Relaxed structures from a DFT study of interstitial W in Sc2O3 (Ia-3)

They can include metastable forms and reference structures, such as a clean host or a free molecule. Learned potentials proposed many of the starting structures, and made any amorphous part.

A periodic cell (O48Sc32W, charge +4, atomic moments summing to 1.9 μB), relaxed in r2SCAN with forces of up to 0.20 eV/Å left:
81
Lattice="0 0 -9.8336 0 9.8336 0 9.8336 0 0" pbc="T T T"
Sc 7.34 6.976 -9.831
O 6.302 3.624 -8.894
O 1.388 6.184 -8.876
O 8.38 8.484 -8.86
O 3.267 1.252 -8.841
W 1.164 1.217 -8.673
O 9.012 1.346 -8.579
O 0.956 3.28 -8.557
O 6.19 0.96 -8.454
O 3.63 3.983 -8.493
O 5.862 6.3 -8.544
O 4.001 8.405 -8.526
O 1.292 9 -8.538
O 8.557 5.806 -8.438
Sc 4.916 2.475 -7.699
Sc 9.803 7.319 -7.703
Sc 2.137 4.926 -7.352
Sc 6.985 4.926 -7.378
Sc 7.692 9.806 -7.351
Sc 3.013 9.629 -7.227
Sc 4.97 7.312 -7.002
Sc 9.635 2.679 -6.841
O 1.301 1.018 -6.666
O 3.623 5.819 -6.322
O 6.217 8.886 -6.312
O 3.989 1.321 -6.209
O 5.819 3.508 -6.212
O 8.453 4.099 -6.212
O 0.944 6.308 -6.208
O 8.904 8.458 -6.207
O 8.441 1.327 -5.873
O 1.325 3.636 -5.85
O 6.309 6.197 -5.846
O 3.616 8.46 -5.764
Sc 2.493 2.139 -4.934
Sc 7.315 2.83 -4.871
Sc 4.922 4.92 -4.915
Sc 9.821 4.972 -4.868
Sc 2.465 6.992 -4.912
Sc 7.374 7.708 -4.916
Sc 4.965 9.82 -4.876
Sc 9.782 9.814 -4.891
O 6.309 1.291 -3.975
O 3.51 3.621 -4.019
O 8.43 6.215 -3.957
O 1.398 8.561 -4.044
O 0.965 1.391 -3.671
O 8.887 3.528 -3.627
O 3.985 6.301 -3.635
O 5.88 8.429 -3.626
O 3.628 0.942 -3.541
O 6.196 3.982 -3.526
O 1.296 5.863 -3.528
O 8.562 8.92 -3.515
Sc 0.004 7.34 -2.866
Sc 4.919 2.459 -2.84
Sc 6.974 0.002 -2.49
Sc 7.705 4.926 -2.463
Sc 2.827 4.953 -2.508
Sc 2.14 9.795 -2.534
Sc 9.802 2.489 -2.159
Sc 4.926 7.371 -2.129
O 8.484 0.971 -1.456
O 4.068 3.598 -1.364
O 1.31 3.967 -1.411
O 6.211 5.874 -1.403
O 0.987 8.361 -1.369
O 3.631 8.901 -1.391
O 5.805 1.394 -1.281
O 8.912 6.33 -1.278
O 3.53 6.205 -0.952
O 8.448 3.632 -0.945
O 6.324 8.556 -0.924
O 1.311 1.234 -0.837
Sc 9.514 9.479 -0.344
Sc 2.617 2.993 -0.152
Sc 7.31 2.14 -0.046
Sc 9.808 4.945 -0.049
Sc 4.96 4.955 -0.018
Sc 2.494 7.688 -0.033
Sc 4.939 9.79 -0.023

A periodic cell (O48Sc32W, charge +2), relaxed in r2SCAN with forces of up to 0.31 eV/Å left:
81
Lattice="0 0 -9.8336 0 9.8336 0 9.8336 0 0" pbc="T T T"
Sc 0.034 4.907 -9.827
O 3.52 1.297 -8.906
O 6.27 3.617 -8.945
O 1.446 6.199 -8.89
O 8.373 8.556 -8.818
O 8.891 1.443 -8.55
O 5.934 6.379 -8.553
O 3.954 8.444 -8.559
O 0.95 3.525 -8.533
O 3.635 4 -8.456
O 1.298 8.941 -8.478
O 6.192 0.962 -8.445
O 8.555 5.931 -8.364
Sc 4.878 2.457 -7.739
Sc 0.194 7.395 -7.719
Sc 2.796 0.032 -7.385
Sc 7.72 0.191 -7.355
Sc 7.028 4.715 -7.394
Sc 2.119 4.884 -7.363
W 7.379 7.381 -7.371
Sc 0.037 2.458 -7.009
Sc 4.721 7.353 -7.029
O 6.191 8.818 -6.383
O 1.28 0.915 -6.294
O 8.558 3.951 -6.303
O 3.618 5.806 -6.272
O 3.965 1.39 -6.216
O 5.857 3.466 -6.197
O 0.961 6.304 -6.191
O 8.822 8.372 -6.191
O 6.379 6.192 -5.932
O 3.469 8.55 -5.859
O 8.478 1.294 -5.807
O 1.396 3.618 -5.843
Sc 4.878 0.009 -4.921
Sc 2.453 2.099 -4.909
Sc 7.386 2.795 -4.884
Sc 0.01 4.903 -4.903
Sc 4.923 4.881 -4.909
Sc 2.457 7.008 -4.879
Sc 0.01 9.827 -4.878
Sc 7.358 7.718 -4.723
O 6.295 1.279 -4
O 3.538 3.621 -3.985
O 8.443 6.19 -3.954
O 1.393 8.532 -3.964
O 0.93 1.379 -3.621
O 8.905 3.517 -3.619
O 4.001 6.293 -3.636
O 5.808 8.477 -3.622
O 3.622 0.929 -3.537
O 6.215 3.964 -3.525
O 1.297 5.843 -3.52
O 8.55 8.89 -3.469
Sc 4.912 2.452 -2.817
Sc 0.031 7.362 -2.797
Sc 2.098 0.006 -2.454
Sc 7.01 0.037 -2.457
Sc 2.815 4.91 -2.463
Sc 7.741 4.878 -2.458
Sc 0.005 2.463 -2.098
Sc 4.885 7.387 -2.121
O 8.535 0.95 -1.391
O 1.294 3.986 -1.377
O 6.199 5.859 -1.446
O 3.619 8.906 -1.397
O 5.843 1.396 -1.296
O 3.986 3.539 -1.294
O 8.942 6.272 -1.295
O 0.916 8.454 -1.281
O 3.526 6.215 -0.952
O 6.305 8.557 -0.962
O 1.379 1.293 -0.929
O 8.454 3.635 -0.915
Sc 7.395 7.03 -0.193
Sc 4.905 0.011 -0.013
Sc 9.829 0.035 -0.01
Sc 7.365 2.119 -0.032
Sc 2.461 2.816 -0.005
Sc 4.908 4.922 -0.035
Sc 2.46 7.739 -0.038

A periodic cell (O48Sc32W, charge +2, atomic moments summing to 1.8 μB), relaxed in r2SCAN with forces of up to 0.23 eV/Å left:
81
Lattice="0 0 -9.8336 0 9.8336 0 9.8336 0 0" pbc="T T T"
O 3.534 1.293 -8.912
O 6.291 3.611 -8.942
O 1.461 6.187 -8.899
O 8.435 8.514 -8.833
O 8.901 1.42 -8.558
O 5.948 6.358 -8.556
O 3.959 8.441 -8.561
O 0.959 3.514 -8.546
O 3.647 3.992 -8.461
O 1.316 8.928 -8.479
O 6.198 0.951 -8.446
O 8.565 5.942 -8.435
Sc 4.898 2.454 -7.743
Sc 0.231 7.375 -7.738
Sc 2.806 0.037 -7.393
Sc 7.721 0.151 -7.37
Sc 7.049 4.747 -7.395
Sc 2.128 4.865 -7.37
W 7.386 7.368 -7.382
Sc 0.037 2.446 -7.022
Sc 4.704 7.359 -7.024
O 1.286 0.907 -6.303
O 8.57 3.947 -6.317
O 3.62 5.805 -6.285
O 6.204 8.792 -6.328
O 3.977 1.387 -6.218
O 5.87 3.477 -6.206
O 0.977 6.294 -6.201
O 8.821 8.377 -6.207
O 1.402 3.607 -5.853
O 6.336 6.219 -5.932
O 3.474 8.548 -5.865
O 8.477 1.287 -5.823
Sc 4.895 0.004 -4.923
Sc 2.461 2.092 -4.913
Sc 7.392 2.786 -4.901
Sc 0.013 4.897 -4.921
Sc 4.931 4.881 -4.918
Sc 2.461 7 -4.882
Sc 0.012 9.823 -4.898
Sc 7.353 7.71 -4.691
O 6.304 1.275 -4.004
O 3.545 3.617 -3.994
O 8.443 6.18 -3.963
O 1.4 8.526 -3.976
O 0.935 1.368 -3.632
O 8.914 3.506 -3.631
O 4.006 6.292 -3.638
O 5.817 8.475 -3.604
O 3.631 0.924 -3.54
O 6.222 3.959 -3.534
O 1.304 5.833 -3.531
O 8.554 8.878 -3.482
Sc 4.918 2.45 -2.823
Sc 0.048 7.353 -2.811
Sc 2.108 0 -2.464
Sc 7.019 0.044 -2.457
Sc 2.826 4.898 -2.467
Sc 7.752 4.857 -2.473
Sc 0.018 2.45 -2.107
Sc 4.888 7.38 -2.119
O 8.547 0.94 -1.396
O 1.304 3.976 -1.39
O 6.214 5.854 -1.448
O 3.631 8.9 -1.401
O 5.855 1.393 -1.298
O 4.001 3.533 -1.298
O 8.952 6.26 -1.327
O 0.931 8.44 -1.292
O 3.537 6.206 -0.955
O 6.326 8.554 -0.968
O 1.391 1.282 -0.937
O 8.464 3.624 -0.926
Sc 7.416 7.023 -0.239
Sc 0.006 0.018 -0.014
Sc 4.921 0.003 -0.009
Sc 7.378 2.112 -0.028
Sc 2.472 2.807 -0.018
Sc 0.04 4.896 -0.007
Sc 4.924 4.911 -0.029
Sc 2.477 7.734 -0.048

A periodic cell (O48Sc32W), relaxed in r2SCAN with forces of up to 0.22 eV/Å left:
81
Lattice="0 0 -9.8336 0 9.8336 0 9.8336 0 0" pbc="T T T"
Sc 9.83 0.003 -9.823
Sc 0.004 4.926 -9.831
Sc 4.924 9.824 -9.825
O 3.522 1.297 -8.902
O 6.287 3.597 -8.929
O 1.438 6.19 -8.895
O 8.494 8.532 -8.853
O 8.896 1.436 -8.559
O 3.942 8.45 -8.566
O 6.183 0.973 -8.451
O 0.945 3.522 -8.542
O 8.533 5.893 -8.493
O 5.896 6.255 -8.533
O 1.317 8.927 -8.461
O 3.63 3.984 -8.449
Sc 4.892 2.46 -7.734
Sc 0.128 7.359 -7.707
Sc 2.797 0.026 -7.384
Sc 7.707 0.128 -7.389
Sc 7.042 4.786 -7.36
Sc 2.117 4.888 -7.365
W 7.376 7.373 -7.372
Sc 0.023 2.456 -7.014
Sc 4.788 7.388 -7.042
O 1.286 0.93 -6.301
O 8.566 3.942 -6.297
O 3.599 5.819 -6.289
O 6.216 8.855 -6.256
O 3.97 1.393 -6.207
O 5.854 3.478 -6.189
O 0.973 6.298 -6.183
O 8.856 8.495 -6.215
O 6.255 6.215 -5.894
O 3.479 8.558 -5.855
O 8.463 1.316 -5.82
O 1.395 3.618 -5.847
Sc 2.458 2.1 -4.906
Sc 7.384 2.797 -4.889
Sc 4.919 4.911 -4.927
Sc 9.825 4.923 -4.924
Sc 2.46 7.013 -4.892
Sc 4.912 9.823 -4.919
Sc 9.824 9.83 -4.91
Sc 7.389 7.707 -4.79
O 6.302 1.284 -3.984
O 3.527 3.623 -3.98
O 1.396 8.54 -3.971
O 8.451 6.183 -3.944
O 0.935 1.39 -3.623
O 8.902 3.52 -3.619
O 3.986 6.3 -3.63
O 5.821 8.461 -3.599
O 3.624 0.935 -3.525
O 6.208 3.97 -3.522
O 1.298 5.846 -3.521
O 8.559 8.893 -3.479
Sc 4.91 2.458 -2.815
Sc 0.027 7.364 -2.798
Sc 2.099 0.008 -2.459
Sc 7.014 0.023 -2.46
Sc 2.814 4.907 -2.457
Sc 7.736 4.892 -2.455
Sc 0.007 2.457 -2.1
Sc 4.89 7.384 -2.118
O 8.542 0.945 -1.394
O 1.292 3.98 -1.39
O 6.19 5.854 -1.437
O 3.618 8.903 -1.395
O 5.846 1.394 -1.296
O 3.981 3.526 -1.292
O 8.929 6.288 -1.317
O 0.93 8.448 -1.286
O 6.298 8.565 -0.973
O 1.389 1.291 -0.935
O 8.447 3.63 -0.931
O 3.521 6.207 -0.945
Sc 7.361 7.042 -0.128
Sc 7.366 2.117 -0.026
Sc 2.456 2.814 -0.009
Sc 4.928 4.919 -0.004
Sc 2.456 7.735 -0.024

A periodic cell (O48Sc32W, charge +6), relaxed in r2SCAN with forces of up to 0.20 eV/Å left:
81
Lattice="0 0 -9.8336 0 9.8336 0 9.8336 0 0" pbc="T T T"
Sc 7.337 6.964 -9.813
O 6.308 3.642 -8.882
O 1.391 6.202 -8.858
O 3.132 1.31 -8.809
O 8.388 8.468 -8.835
W 1.177 1.169 -8.665
O 9.114 1.241 -8.626
O 1.215 9.11 -8.595
O 6.204 0.981 -8.45
O 1.033 3.123 -8.533
O 3.634 3.989 -8.506
O 5.86 6.325 -8.531
O 3.953 8.46 -8.505
O 8.57 5.784 -8.436
Sc 4.95 2.511 -7.669
Sc 9.775 7.276 -7.672
Sc 6.992 4.94 -7.365
Sc 2.168 4.946 -7.331
Sc 7.685 9.789 -7.327
Sc 3.038 9.647 -7.149
Sc 4.971 7.326 -6.994
Sc 9.647 2.693 -6.8
O 1.309 1.034 -6.712
O 3.635 5.832 -6.314
O 6.218 8.894 -6.303
O 3.988 1.335 -6.207
O 5.833 3.527 -6.201
O 8.466 4.109 -6.209
O 0.959 6.306 -6.196
O 8.914 8.463 -6.184
O 8.46 1.335 -5.889
O 1.334 3.633 -5.851
O 6.315 6.214 -5.843
O 3.629 8.468 -5.73
Sc 4.983 0.001 -4.863
Sc 2.509 2.169 -4.892
Sc 7.327 2.844 -4.866
Sc 4.941 4.941 -4.9
Sc 0 4.977 -4.856
Sc 2.474 6.992 -4.898
Sc 7.378 7.705 -4.898
Sc 9.76 9.82 -4.847
O 1.403 8.569 -4.052
O 6.324 1.307 -3.98
O 3.527 3.638 -4.008
O 8.446 6.22 -3.948
O 0.981 1.391 -3.636
O 8.896 3.535 -3.62
O 3.996 6.314 -3.625
O 5.89 8.447 -3.62
O 3.643 0.959 -3.533
O 6.214 3.997 -3.524
O 1.308 5.859 -3.516
O 8.575 8.927 -3.466
Sc 0.026 7.334 -2.875
Sc 4.942 2.474 -2.849
Sc 2.168 9.776 -2.563
Sc 6.965 0.025 -2.505
Sc 7.706 4.942 -2.461
Sc 2.843 4.971 -2.512
Sc 9.789 2.509 -2.155
Sc 4.942 7.378 -2.135
O 8.469 1.001 -1.451
O 4.111 3.631 -1.374
O 1.334 3.949 -1.38
O 6.221 5.892 -1.393
O 1.003 8.388 -1.371
O 3.654 8.912 -1.378
O 5.787 1.403 -1.27
O 8.929 6.372 -1.264
O 8.463 3.654 -0.927
O 3.535 6.219 -0.945
O 6.374 8.574 -0.912
O 1.246 1.212 -0.728
Sc 9.384 9.382 -0.454
Sc 2.695 3.039 -0.195
Sc 7.278 2.168 -0.065
Sc 9.82 4.989 -0.079
Sc 4.979 4.983 -0.005
Sc 2.511 7.686 -0.048
Sc 4.991 9.759 -0.021

A periodic cell (O48Sc32W, charge +1, atomic moments summing to 0.9 μB), relaxed in r2SCAN with forces of up to 0.28 eV/Å left:
81
Lattice="0 0 -9.8336 0 9.8336 0 9.8336 0 0" pbc="T T T"
Sc 9.828 0.018 -9.83
Sc 0.019 4.918 -9.829
O 3.52 1.296 -8.906
O 6.275 3.601 -8.935
O 1.444 6.198 -8.894
O 8.444 8.546 -8.835
O 8.895 1.443 -8.551
O 3.959 8.443 -8.558
O 0.947 3.526 -8.538
O 3.631 3.991 -8.451
O 5.911 6.303 -8.547
O 1.315 8.934 -8.473
O 6.19 0.957 -8.445
O 8.547 5.91 -8.444
Sc 4.884 2.452 -7.738
Sc 0.162 7.388 -7.721
Sc 2.801 0.028 -7.383
Sc 7.722 0.164 -7.36
Sc 7.027 4.754 -7.389
Sc 2.114 4.887 -7.366
W 7.373 7.37 -7.376
Sc 0.032 2.462 -7.01
Sc 4.755 7.359 -7.028
O 1.284 0.923 -6.299
O 8.558 3.958 -6.304
O 3.602 5.813 -6.276
O 6.204 8.837 -6.306
O 3.969 1.389 -6.21
O 5.856 3.473 -6.198
O 0.957 6.304 -6.19
O 8.835 8.445 -6.204
O 6.305 6.202 -5.912
O 3.473 8.55 -5.856
O 8.474 1.314 -5.812
O 1.396 3.619 -5.843
Sc 2.456 2.098 -4.906
Sc 7.383 2.8 -4.887
Sc 0.003 4.912 -4.912
Sc 4.921 4.897 -4.919
Sc 2.453 7.009 -4.884
Sc 4.898 9.83 -4.921
Sc 9.831 9.827 -4.896
Sc 7.361 7.721 -4.754
O 6.301 1.283 -3.991
O 3.533 3.623 -3.984
O 8.444 6.19 -3.959
O 1.391 8.537 -3.969
O 0.931 1.383 -3.623
O 8.906 3.519 -3.62
O 3.992 6.298 -3.631
O 5.814 8.473 -3.601
O 3.624 0.931 -3.531
O 6.212 3.969 -3.526
O 1.297 5.843 -3.52
O 8.551 8.893 -3.472
Sc 4.909 2.456 -2.818
Sc 0.028 7.365 -2.802
Sc 2.097 0.009 -2.458
Sc 7.011 0.032 -2.452
Sc 2.816 4.906 -2.459
Sc 7.74 4.883 -2.462
Sc 0.008 2.459 -2.098
Sc 4.888 7.384 -2.114
O 8.539 0.947 -1.39
O 1.292 3.983 -1.384
O 6.199 5.856 -1.443
O 3.619 8.906 -1.396
O 5.843 1.396 -1.295
O 3.984 3.531 -1.293
O 8.935 6.276 -1.313
O 0.923 8.45 -1.284
O 6.306 8.558 -0.956
O 1.383 1.291 -0.931
O 8.449 3.631 -0.924
O 3.525 6.21 -0.948
Sc 7.39 7.027 -0.159
Sc 4.913 0.002 -0.003
Sc 7.366 2.113 -0.028
Sc 2.457 2.816 -0.009
Sc 4.919 4.92 -0.019
Sc 2.463 7.739 -0.033

A periodic cell (O48Sc32W, charge +3, atomic moments summing to 2.8 μB), relaxed in r2SCAN with forces of up to 0.22 eV/Å left:
81
Lattice="0 0 -9.8336 0 9.8336 0 9.8336 0 0" pbc="T T T"
O 3.522 1.295 -8.907
O 6.276 3.615 -8.94
O 1.441 6.199 -8.885
O 8.374 8.537 -8.787
O 3.945 8.435 -8.56
O 8.887 1.44 -8.549
O 0.949 3.524 -8.535
O 3.635 4.004 -8.457
O 5.962 6.377 -8.537
O 1.299 8.938 -8.474
O 6.188 0.971 -8.437
O 8.538 5.959 -8.371
Sc 4.865 2.456 -7.74
Sc 0.246 7.39 -7.717
Sc 2.796 0.043 -7.389
Sc 7.717 0.247 -7.359
Sc 7.032 4.668 -7.391
Sc 2.119 4.871 -7.36
W 7.375 7.374 -7.375
Sc 0.051 2.46 -7.009
Sc 4.669 7.356 -7.032
O 6.211 8.788 -6.378
O 1.28 0.91 -6.293
O 8.56 3.943 -6.312
O 3.617 5.809 -6.275
O 3.966 1.391 -6.213
O 5.863 3.475 -6.199
O 0.97 6.313 -6.188
O 8.787 8.372 -6.211
O 6.376 6.211 -5.962
O 3.476 8.549 -5.864
O 8.474 1.298 -5.809
O 1.394 3.62 -5.841
Sc 0.016 0.001 -4.878
Sc 4.88 0.015 -4.915
Sc 2.454 2.102 -4.905
Sc 7.388 2.796 -4.872
Sc 0.008 4.907 -4.906
Sc 4.915 4.879 -4.901
Sc 2.455 7.008 -4.866
Sc 7.358 7.716 -4.67
O 6.294 1.278 -4.004
O 3.54 3.624 -3.988
O 1.393 8.535 -3.966
O 8.435 6.188 -3.945
O 0.926 1.377 -3.625
O 8.908 3.519 -3.622
O 4.003 6.293 -3.635
O 5.81 8.474 -3.617
O 3.625 0.928 -3.539
O 6.213 3.967 -3.524
O 1.295 5.842 -3.52
O 8.548 8.885 -3.476
Sc 4.909 2.454 -2.814
Sc 0.042 7.36 -2.796
Sc 2.101 0.011 -2.456
Sc 7.01 0.052 -2.454
Sc 2.812 4.904 -2.461
Sc 7.742 4.863 -2.461
Sc 0.008 2.461 -2.102
Sc 4.874 7.388 -2.12
O 8.537 0.949 -1.392
O 1.291 3.987 -1.376
O 6.201 5.864 -1.44
O 3.62 8.907 -1.396
O 5.841 1.395 -1.293
O 3.989 3.539 -1.291
O 8.94 6.275 -1.298
O 0.913 8.455 -1.28
O 3.524 6.212 -0.95
O 6.315 8.559 -0.971
O 1.377 1.29 -0.927
O 8.455 3.636 -0.911
Sc 7.392 7.031 -0.245
Sc 2.462 7.739 -0.051
Sc 0.001 0.036 -0.015
Sc 4.907 0.007 -0.009
Sc 7.362 2.118 -0.044
Sc 2.46 2.813 -0.009
Sc 0.036 4.9 -0.001
Sc 4.901 4.914 -0.036

A periodic cell (O48Sc32W, charge +5, atomic moments summing to 0.9 μB), relaxed in r2SCAN with forces of up to 0.24 eV/Å left:
81
Lattice="0 0 -9.8336 0 9.8336 0 9.8336 0 0" pbc="T T T"
Sc 7.339 6.969 -9.827
O 6.301 3.631 -8.892
O 1.387 6.183 -8.87
O 3.169 1.28 -8.841
O 8.376 8.474 -8.845
W 1.147 1.153 -8.698
O 9.04 1.311 -8.585
O 0.995 3.162 -8.561
O 6.183 0.968 -8.453
O 3.63 3.985 -8.511
O 5.859 6.313 -8.543
O 3.97 8.438 -8.52
O 1.258 9.039 -8.53
O 8.56 5.79 -8.439
Sc 4.923 2.491 -7.688
Sc 9.784 7.288 -7.686
Sc 6.985 4.929 -7.374
Sc 2.149 4.922 -7.347
Sc 7.676 9.795 -7.338
Sc 3.017 9.639 -7.18
Sc 4.965 7.317 -7.003
Sc 9.636 2.67 -6.827
O 1.285 1.009 -6.699
O 3.624 5.82 -6.327
O 6.212 8.886 -6.309
O 3.982 1.329 -6.211
O 5.821 3.512 -6.213
O 8.457 4.095 -6.219
O 0.948 6.299 -6.205
O 8.903 8.456 -6.198
O 8.444 1.322 -5.875
O 1.327 3.627 -5.859
O 6.307 6.201 -5.849
O 3.617 8.459 -5.748
Sc 2.493 2.151 -4.919
Sc 7.319 2.834 -4.873
Sc 4.926 4.926 -4.914
Sc 9.823 4.966 -4.868
Sc 2.466 6.985 -4.91
Sc 7.373 7.7 -4.91
Sc 4.969 9.823 -4.873
Sc 9.77 9.81 -4.872
O 6.314 1.295 -3.982
O 3.513 3.625 -4.02
O 8.436 6.214 -3.955
O 1.4 8.558 -4.046
O 0.97 1.387 -3.657
O 8.888 3.528 -3.627
O 3.99 6.305 -3.636
O 5.883 8.436 -3.626
O 3.633 0.949 -3.54
O 6.203 3.989 -3.532
O 1.295 5.858 -3.526
O 8.565 8.917 -3.499
Sc 4.932 2.464 -2.853
Sc 0.011 7.335 -2.866
Sc 2.152 9.784 -2.554
Sc 6.971 0.011 -2.501
Sc 7.705 4.929 -2.465
Sc 2.832 4.964 -2.521
Sc 9.796 2.5 -2.162
Sc 4.931 7.373 -2.137
O 8.479 0.986 -1.46
O 4.094 3.619 -1.379
O 1.322 3.962 -1.399
O 6.215 5.883 -1.404
O 0.989 8.383 -1.365
O 3.638 8.9 -1.389
O 5.796 1.399 -1.28
O 8.921 6.34 -1.271
O 3.529 6.21 -0.953
O 8.453 3.637 -0.94
O 6.342 8.565 -0.921
O 1.311 1.256 -0.791
Sc 9.448 9.445 -0.383
Sc 2.668 3.015 -0.194
Sc 7.293 2.151 -0.054
Sc 9.812 4.955 -0.063
Sc 4.972 4.971 -0.017
Sc 2.5 7.678 -0.043
Sc 4.958 9.775 -0.03

A periodic cell (O48Sc32W, charge +4, atomic moments summing to 1.8 μB), relaxed in r2SCAN with forces of up to 0.13 eV/Å left:
81
Lattice="0 0 -9.8336 0 9.8336 0 9.8336 0 0" pbc="T T T"
O 6.291 3.645 -8.952
O 3.526 1.295 -8.917
O 1.456 6.188 -8.881
O 8.261 8.547 -8.772
O 8.884 1.436 -8.56
O 5.993 6.5 -8.559
O 3.925 8.44 -8.579
O 6.184 0.995 -8.455
O 0.965 3.511 -8.538
O 3.651 4.009 -8.475
O 1.274 8.937 -8.476
O 8.563 5.972 -8.271
Sc 4.865 2.465 -7.748
Sc 0.295 7.369 -7.695
Sc 2.791 0.049 -7.404
Sc 7.692 0.28 -7.377
Sc 7.076 4.62 -7.385
Sc 2.143 4.852 -7.362
W 7.385 7.367 -7.381
Sc 4.639 7.364 -7.066
Sc 0.07 2.436 -7.017
O 6.204 8.761 -6.491
O 1.283 0.89 -6.29
O 8.584 3.906 -6.308
O 3.661 5.795 -6.287
O 3.97 1.39 -6.227
O 5.886 3.461 -6.203
O 1.011 6.293 -6.184
O 8.775 8.233 -6.202
O 6.508 6.187 -5.99
O 3.479 8.548 -5.883
O 8.479 1.254 -5.81
O 1.411 3.605 -5.849
Sc 4.868 0.018 -4.921
Sc 2.46 2.092 -4.916
Sc 7.405 2.773 -4.867
Sc 4.924 4.849 -4.898
Sc 0.037 4.881 -4.897
Sc 2.482 7.001 -4.866
Sc 0.036 9.829 -4.861
Sc 7.374 7.679 -4.637
O 6.294 1.266 -4.023
O 3.555 3.614 -4
O 1.407 8.52 -3.967
O 8.456 6.168 -3.925
O 5.811 8.465 -3.655
O 3.632 0.918 -3.55
O 0.934 1.363 -3.629
O 8.919 3.506 -3.622
O 4.026 6.276 -3.648
O 6.23 3.953 -3.526
O 1.313 5.834 -3.525
O 8.56 8.866 -3.481
Sc 4.921 2.443 -2.823
Sc 0.061 7.346 -2.791
Sc 2.11 -0.001 -2.46
Sc 7.019 0.052 -2.477
Sc 7.753 4.849 -2.454
Sc 2.824 4.899 -2.472
Sc 0.017 2.456 -2.108
Sc 4.875 7.387 -2.139
O 6.208 5.867 -1.45
O 8.54 0.947 -1.404
O 1.303 3.982 -1.38
O 3.623 8.9 -1.407
O 5.851 1.393 -1.308
O 4.003 3.537 -1.302
O 8.956 6.271 -1.274
O 0.91 8.457 -1.282
O 3.53 6.212 -0.963
O 6.314 8.566 -1.006
O 1.382 1.285 -0.932
O 8.476 3.633 -0.908
Sc 7.394 7.054 -0.291
Sc 7.366 2.126 -0.061
Sc 4.901 4.904 -0.066
Sc 2.455 7.733 -0.066
Sc 0.013 0.05 -0.034
Sc 4.9 0.017 -0.033
Sc 2.473 2.807 -0.017
Sc 0.067 4.884 -0.01
